HfAg5 (P4/mmm) was studied in DFT-r2SCAN, where its volume equals 17.9 Å³ per atom. NiCu (Pm-3m) was studied in DFT-PBEsol, where its volume equals 10.8 Å³ per atom. Within DFT-r2SCAN, Cd4Hg2SeTe5 (Cm) (at 1 gigapascals) is found to have a volume of 33.5 Å³ per atom. Sc2Pt6B (Fm-3m) was studied in DFT-r2SCAN, where its volume equals 15.3 Å³ per atom. Within DFT-r2SCAN, Mg4Zn3O7 (R3m) is found to have a volume of 9.5 Å³ per atom. Within PET-OMat-S (machine-learned potential), TaWNb2Si4P4 (I4mm) is found to have a volume of 15.0 Å³ per atom. Pt3Al (I4/mmm) was studied in EAM (force field), where its volume equals 15.0 Å³ per atom. Pt5NiGe3 (Amm2) was studied in PET-OMat-S (machine-learned potential), where its volume equals 15.3 Å³ per atom. Within DFT-PBEsol, ScNbZr2Ti4As4 (Amm2) is found to have a volume of 16.8 Å³ per atom. Within PET-OMat-S (machine-learned potential), CoCuSb (F-43m) is found to have a volume of 17.2 Å³ per atom. Within r²SCAN+rVV10, Pb3O4 (P21/c) is found to have a volume of 18.3 Å³ per atom. In the lab, Pb3O4 (Pbam) shows a volume of 18.19 Å³/atom (200 K, diffraction). Pd5Zn3 (Cmmm) was studied in MACE-MPA-0 (machine-learned potential), where its volume equals 14.8 Å³ per atom. Within HSE06+D3, SnF4 (C2/c) (at 1 gigapascals) is found to have a volume of 11.5 Å³ per atom. Measurements on SnF4 (I4/mmm) at ambient pressure find a volume of 13.01 Å³/atom (diffraction). Within DFT-PBEsol, W3MoCu2Co10 (P4/mmm) (at 2.5 GPa) is found to have a volume of 11.3 Å³ per atom. Within DFT-PBEsol, Mn3As (P6322) (remark: not the ground state) is found to have a volume of 14.1 Å³ per atom. Within MACE-MPA-0 (machine-learned potential), Ru4Co5Ni (P-6m2) is found to have a volume of 12.3 Å³ per atom. Within vdW-DF-cx, GeCO4 (I-4) is found to have a volume of 10.8 Å³ per atom. C20H8S2 (P21/c) (at 2 gigapascals) was studied in PET-MAD-S 1.6+D3(BJ) (machine-learned potential) (remark: doubtful: it relaxed to a cell whose proportions differ from the given one's by over 8%), where its volume equals 9.5 Å³ per atom. When C20H8S2 (P21/c) at ambient pressure is measured, the volume is 10.75 Å³/atom (173 K, diffraction). Within HISS, TiIrCu4 (F-43m) (+1.2% isotropic strain within the (001) plane) is found to have a volume of 12.7 Å³ per atom. TbMnSb2 (P4/nmm) was studied in DFT-r2SCAN (remark: doubtful: the cell isn't fully relaxed), where its volume equals 24.7 Å³ per atom. BeO (P42/mnm) (+1% biaxial strain in the (100) plane) was studied in DFT-r2SCAN, where its volume equals 7.2 Å³ per atom. Experiment gives unstrained BeO (P42/mnm) a volume of 6.97 Å³/atom (diffraction). Sn2PSe2 (R-3m) (-1.6% uniaxial strain along [11-20]) was studied in r²SCAN+D3(BJ), where its volume equals 24.1 Å³ per atom. MnCo3Al2 (P-3m1) was studied in PET-OMat-S (machine-learned potential), where its volume equals 11.6 Å³ per atom. Pb2Lu2O5 (P4/mmm) was studied in HISS+SOC, where its volume equals 16.1 Å³ per atom.